Simulation summary

Task: estimate the PBE+U result for Li4SbVO6 (C2/c).
Answer: average volume per atom 9.7 Å3/atom

Task: estimate the PBE+D3(BJ) result for InCu7O4 (P2/m, #10).
Answer: average volume per atom 14.2 Å3/atom

Q: What does rVV10 give for BN (P-6m2, #187) (pressure: 4 GPa)?
A: The average volume per atom is 8.4 Å3/atom.
Experimentally, BN (F-43m) at ambient pressure has a volume of 5.91 Å³/atom (diffraction).

Task: estimate the PET-OMat-S (machine-learned potential) result for WMo (R3).
Answer: average volume per atom 16.2 Å3/atom

Q: What does DFT (PBEsol) give for SnWO5 (Pm, #6) (pressure: 5 GPa)?
A: The average volume per atom is 12.3 Å3/atom.

Q: What does DFT (PBE) give for LiNO3 (R-3c, #167)?
A: The average volume per atom is 10.1 Å3/atom.

Q: What does PET-OMat-S (machine-learned potential) give for ordered Sn0.25Ge0.75 (P-3m1, #164) (+1.6% (0001) biaxial strain)?
A: The average volume per atom is 27.8 Å3/atom.

Task: estimate the DFT (PBEsol) result for Ru5Pt3 (P-6m2, #187).
Answer: average volume per atom 14.0 Å3/atom